Computed values

formula, space group, system, observed, theory, remark, calculated band gap [eV]
MgNaAsI₆, "P312, trigonal", -, -, HSE06, -, 3.0
MgZnSiAl₂, "I4mm, tetragonal", in the MgZnGaAl₂ lattice, -, HSE06, -, 0.0
HfBi₂BaO₆, "R3, rhombohedral", -, -, HSE06, -, 4.1
Al₆NiPtTi₄, "Imm2, orthorhombic", -, -, HSE06, -, 0.0
C₂H₇N₃S₂, "P1̄, triclinic", under 3 GPa pressure, -, DD-r2SCANH, doubtful: the cell may not be fully relaxed, 3.0
C8H20AsLiO4, C2/c, -, -, LDA+SOC, -, 0.0
KTlS, "Pnma, orthorhombic", -, -, r2SCAN, -, 1.6
Zn₆Cu₃Ta₂Hf, "Cmm2, orthorhombic", -, -, HSE06, -, 0.0
C18Br6, Fdd2, at 1.5 GPa, -, GW (G₀W₀@PBEsol), -, 2.3
Se, C2221, -1% uniaxial strain along [010], unstrained Se (P3121): band gap 1.8 eV (0 K), r2SCAN+D3(BJ), doubtful: it relaxed to a cell whose proportions differ from the given one's by over 8%, 1.5
Li2Ba2BiSb, Imma, +2% biaxial strain in the (001) plane, -, evGW@r2SCAN, -, 0.9
Ti5VC6, C2/m, on the lattice of Hf5VC6, -, LDA, -, 0.0
C₇H₅P, "Pc, monoclinic", uniaxial strain ε = +0.5% along [010], -, HSE06+D3, doubtful: the cell may not be fully relaxed, 3.8
InAg₄, "R3̄m, rhombohedral", -, -, LDA, -, 0.0
TiCoCuNi, F-43m, on the lattice of TiCoCuAl, -, revTPSS, -, 0.0
NbWCN, Pm, -0.5% biaxial strain in the (001) plane, -, r2SCAN, -, 0.0
ordered WTe₁.₂₅S₀.₇₅, "Cm, monoclinic", -, -, r2SCAN+rVV10, -, 0.9
FeCo2Pt4Ni, P2/m, -0.5% biaxial strain in the (100) plane, -, PBEsol+DMFT, -, 0.0
C₆H₈P₂O₄, "P2₁/c, monoclinic", -, -, M06-SX, -, 3.2
LiZrPtGa, F-43m, -, -, HSE06, -, 1.8
C₁₀H₆Cl₂N₂S₂, "P1̄, triclinic", under 3 GPa pressure, -, GW (G₀W₀@r2SCAN), -, 3.8
BiYRb₂S₄, "P2/m, monoclinic", -, -, HSE06, -, 2.7
SnSe₂, "P3̄m1, trigonal", in the SnS₂ lattice, "unstrained SnSe2 (1T layered hexagonal (trigonal), P-3m1): band gap 1.0 eV (optical absorption)", PBEsol+D3(BJ), -, 0.3
CrAg3Se4, P-43m, -, -, HSE06, -, 0.0
MnNa₂I₆, "Fm3̄m, cubic", -, -, vdW-DF2, -, 0.0
Mg₄Ir₃, "R3̄m, rhombohedral", in the Ir₃In₄ lattice, -, HSE06, -, 0.0
HfAsO4F, C2/m, -, -, PBEsol, -, 4.4
C10H8N2S2, P21/c, -, -, MGGAC, -, 3.4
Cd3Zn2Se3Te2, Cm, -0.75% uniaxial strain along [100], -, HSE06, -, 1.4
PdCo₅, "P3̄m1, trigonal", -, -, N12, -, 0.0
ZnCu₂SiTe₄, "Aem2, orthorhombic", -, "ZnCu2SiTe4 (stannite, I-42m): band gap 1.47 eV (300 K, direct)", LDA, -, 0.2
CeFe2Zn3, P6/mmm, -, -, LDA, -, 0.0